Calculated properties

At the r2SCAN meta-GGA level, WAl4 (space group Cm) shows an a of 5.244 Å, a unit-cell parameter b of 17.699 Å, a lattice parameter c of 5.206 Å and an interaxial angle β of 99.88 °.
At the RPBE level, CsCuZrS3 (space group Cmcm) shows an a of 3.856 Å, a unit-cell parameter b of 16.065 Å and a lattice parameter c of 9.980 Å. In the lab, CsCuZrS3 (Cmcm) shows a = 3.781 Å (single crystal, 293 K, single-crystal X-ray diffraction, on the paper's own axes).
According to r2SCANh, Sr2Bi2O5 (space group Pnma) has an a of 14.388 Å, a unit-cell parameter b of 6.171 Å and a lattice parameter c of 7.651 Å. Experiment gives it a = 14.293, b = 6.172, c = 7.651 Å (XRD, on the paper's own axes).
At the HSE06 hybrid DFT level, half-Heusler LiCdP (space group F-43m) shows an a of 6.092 Å. Measurements on LiCdP (F-43m) find a = 6.087 Å (experimental value quoted from Pearson's Handbook).
According to DFT (PBEsol), hexagonal WC (space group P-6m2) has an a of 2.899 Å and a lattice parameter c of 2.827 Å. Measurements on it find a = 2.906, c = 2.839 Å (α, hexagonal).
According to HSE06+D3, B1 KF has an a of 5.267 Å. In experiments on KF (Fm-3m), a = 5.344 Å (NaCl structure, 298 K).
At the MS2 level, Ru shows an a of 2.695 Å and a lattice parameter c of 4.249 Å. When it is measured, a = 2.706, c = 4.282 Å (polycrystal, X-ray diffraction).
According to PBE+D3, CrSb2 (space group Pnnm) (remark: D3 may have made this false) has an a of 5.958 Å, a unit-cell parameter b of 6.807 Å and a lattice parameter c of 3.264 Å. Experimentally, CrSb2 (Pnnm) has a = 6.034, b = 6.866, c = 3.266 Å (polycrystal, X-ray diffraction, on the paper's own axes).